Calculated properties

1. NbWS4 (space group P-6m2): PBE+D3(BJ) length of lattice vector a 3.225 Å, c lattice constant 12.00 Å
2. InTeI, sheet: DFT (PBE) length of lattice vector a 7.819 Å, lattice constant b 8.523 Å, distance between the outermost atomic planes 5.085 Å
3. Al$_2$YLaO$_6$ (space group No. 155), point defect Zr$_{Y}$, 1 in every 4 substituted: r2SCAN meta-GGA length of lattice vector a 5.307 Å, c lattice constant 12.92 Å, mean dopant–neighbour distance over the 3 closest atoms 2.208 Å, volumetric strain based on volume per atom -0.207 %
4. chalcopyrite-type zinc tin antimonide, point defect Ag$_{Zn}$, 1 in every 8 substituted: r2SCAN meta-GGA length of lattice vector a 6.308 Å, c lattice constant 12.75 Å, mean dopant–neighbour distance over the 4 closest atoms 2.692 Å, volumetric strain based on volume per atom 0.365 %
5. LiRbO (space group No. 62): DFT (PBEsol) length of lattice vector a 6.477 Å, lattice constant b 3.497 Å, c lattice constant 8.833 Å, density 3.599 g cm⁻³, mean nearest-neighbour (NN) spacing 2.205 Å, mean separation ⟨d⟩ between rubidium and its 18 closest neighbors 3.302 Å; vs expt.: a = 6.568, b = 3.518, c = 8.888 Å (diffraction, on the paper's own axes)
6. SnZn$_3$ (space group No. 59), point defect Ga$_{Zn}$ (next to 3 Sn and 7 Zn), 16.7% Ga-doped: DFT (PBE) length of lattice vector a 4.245 Å, lattice constant b 5.448 Å, c lattice constant 6.727 Å, mean dopant–neighbour distance over the 10 closest atoms 2.898 Å, volumetric strain based on volume per atom 2.689 %
7. Sb$_4$P$_3$Cl$_3$ (space group No. 6), point defect S$_{Cl}$ (site 6 of 6), 8.33% S-doped: PBE+D3(BJ) length of lattice vector a 11.28 Å, lattice constant b 3.835 Å, c lattice constant 11.47 Å, mean dopant–neighbour distance over the 2 closest atoms 2.504 Å, volumetric strain based on volume per atom -0.648 %
8. MoNbB$_4$ (space group No. 47), point defect Cl$_{B}$ (site 1 of 2), 1 in every 16 substituted: DFT (PBEsol) length of lattice vector a 3.103 Å, lattice constant b 3.315 Å, c lattice constant 5.522 Å, mean dopant–neighbour distance over the 3 closest atoms 2.225 Å, volumetric strain based on volume per atom 6.799 %
9. ZrHfSi$_2$S$_2$ (space group No. 99), point defect Sn$_{Zr}$, 1 in every 4 substituted: DFT (PBEsol) length of lattice vector a 3.539 Å, c lattice constant 8.039 Å, mean dopant–neighbour distance over the 9 closest atoms 2.827 Å, volumetric strain based on volume per atom 2.437 %
10. ordered Hf$_{0.2}$Ti$_{0.8}$N (space group No. 166), point defect Ta$_{Hf}$, 1 in every 4 substituted: r2SCAN meta-GGA length of lattice vector a 3.036 Å, c lattice constant 37.12 Å, mean dopant–neighbour distance over the 6 closest atoms 2.195 Å, volumetric strain based on volume per atom -0.539 %
11. lanthanum yttrium oxide (space group No. 164): DFT (PBEsol) length of lattice vector a 3.780 Å, c lattice constant 11.84 Å, density 6.256 g cm⁻³, mean nearest-neighbour (NN) spacing 2.333 Å, smallest interatomic separation 2.239 Å
12. PtTiSe$_4$ (space group No. 164), point defect Rh$_{Pt}$, 1 in every 6 substituted: PBE+D3(BJ) length of lattice vector a 3.636 Å, c lattice constant 21.55 Å, mean dopant–neighbour distance over the 6 closest atoms 2.466 Å, volumetric strain based on volume per atom -0.633 %
13. MnCoLuSi$_2$ (space group No. 119): DFT (PBE) length of lattice vector a 3.862 Å, c lattice constant 9.893 Å
14. InAl2P2As (space group P3m1), Se substituting for As, 1 in 9: DFT (PBEsol) length of lattice vector a 4.014 Å, c lattice constant 9.817 Å, mean dopant–neighbour distance over the 4 closest atoms 2.597 Å, volumetric strain based on volume per atom 0.062 %
15. matlockite-type SrFCl, point defect Br$_{Cl}$, 1 in every 8 substituted: r2SCAN meta-GGA length of lattice vector a 4.142 Å, c lattice constant 7.031 Å, mean dopant–neighbour distance over the 13 closest atoms 3.322 Å, volumetric strain based on volume per atom 1.391 %
16. Nb$_2$ZrHf$_2$S$_{10}$, point defect Sb$_{S}$ (site 6 of 10) in a sheet, 10% Sb-doped: DFT (PBEsol) length of lattice vector a 3.469 Å, lattice constant b 30.27 Å, distance between the outermost atomic planes 3.562 Å, mean dopant–neighbour distance over the 3 closest atoms 2.939 Å, change in the in-plane area per atom -0.488 %
17. CuBaSbF (space group No. 129): DFT (PBE) length of lattice vector a 4.500 Å, c lattice constant 9.199 Å, density 6.090 g cm⁻³, mean nearest-neighbour (NN) spacing 2.656 Å, smallest interatomic separation 2.624 Å
18. CaCd5O6 (space group C2/m), S substituting for O (next to 2 Ca and 4 Cd), 1 in 12: DFT (PBE) length of lattice vector a 17.80 Å, lattice constant b 3.469 Å, c lattice constant 5.934 Å, mean dopant–neighbour distance over the 6 closest atoms 2.577 Å, volumetric strain based on volume per atom 4.589 %
19. HfTi$_2$CN$_2$ (space group No. 44), point defect Fe$_{Ti}$ (site 2 of 2), 1 in every 10 substituted: DFT (PBEsol) length of lattice vector a 3.086 Å, lattice constant b 4.319 Å, c lattice constant 9.267 Å, mean dopant–neighbour distance over the 6 closest atoms 2.215 Å, volumetric strain based on volume per atom -0.023 %
20. distrontium cuprate (space group No. 71), point defect Y$_{Sr}$, 25% Y-doped: DFT (PBE) length of lattice vector a 3.482 Å, lattice constant b 3.908 Å, c lattice constant 13.02 Å, mean dopant–neighbour distance over the 7 closest atoms 2.504 Å, volumetric strain based on volume per atom -1.305 %
21. 1T-HfS2 (space group P-3m1): PBE+D3(BJ) length of lattice vector a 3.606 Å, c lattice constant 5.768 Å; vs expt.: a = 3.64, c = 5.84 Å (hexagonal)
22. TiCu$_3$NaSe$_4$ (space group No. 215), point defect Cd$_{Na}$, 1 in every 4 substituted: DFT (PBE) length of lattice vector a 5.919 Å, mean dopant–neighbour distance over the 4 closest atoms 2.712 Å, volumetric strain based on volume per atom 0.103 %
23. Zn$_2$HgSe$_3$ (space group No. 44): DFT (PBEsol) length of lattice vector a 4.078 Å, lattice constant b 12.28 Å, c lattice constant 5.826 Å, density 6.472 g cm⁻³, mean nearest-neighbour (NN) spacing 2.472 Å, smallest interatomic separation 2.433 Å
24. W2MoS4Se2 (space group Cm): PBE+D3(BJ) length of lattice vector a 12.43 Å, lattice constant b 3.197 Å, c lattice constant 9.626 Å, density 7.633 g cm⁻³, mean nearest-neighbour (NN) spacing 2.429 Å, conventional-cell β 121.5 degrees
25. Hf2CN (space group R-3m), Sn substituting for Hf, 25% Sn: DFT (PBEsol) length of lattice vector a 3.264 Å, c lattice constant 17.05 Å, mean dopant–neighbour distance over the 6 closest atoms 2.702 Å, volumetric strain based on volume per atom 11.22 %
26. Ge$_2$SiC (space group No. 156): DFT (PBE) length of lattice vector a 3.592 Å, c lattice constant 6.088 Å
27. ordered Mg$_{0.75}$Zn$_{0.25}$F$_2$ (space group No. 47): DFT (PBE) length of lattice vector a 3.113 Å, lattice constant b 6.673 Å, c lattice constant 6.687 Å
28. orthorhombic calcium manganite: DFT (PBE) (remark: not the ground state) length of lattice vector a 5.353 Å, lattice constant b 7.504 Å, c lattice constant 5.291 Å; vs expt.: a = 5.279, b = 7.444, c = 5.258 Å (powder X-ray diffraction at room temperature, on the paper's own axes)
29. AuCuSn2 (space group P-3m1): DFT (PBEsol) length of lattice vector a 4.226 Å, c lattice constant 5.250 Å, density 10.18 g cm⁻³, mean nearest-neighbour (NN) spacing 2.671 Å, smallest interatomic separation 2.625 Å; vs expt.: a = 4.26, c = 5.269 Å (single crystal, X-ray diffraction)
30. delafossite copper aluminum oxide (space group No. 166), point defect Ge$_{Al}$, 1 in every 7 substituted: r2SCAN meta-GGA length of lattice vector a 2.848 Å, c lattice constant 17.29 Å, mean dopant–neighbour distance over the 6 closest atoms 1.915 Å, volumetric strain based on volume per atom 2.262 %
31. Mo$_6$WC$_7$ (space group No. 187): r2SCAN meta-GGA length of lattice vector a 2.915 Å, c lattice constant 19.77 Å
32. HfSe2, Sb substituting for Hf in a sheet, 1 in 12: DFT (PBEsol) length of lattice vector a 3.724 Å, distance between the outermost atomic planes 3.182 Å, mean dopant–neighbour distance over the 6 closest atoms 2.791 Å, change in the in-plane area per atom 0.696 %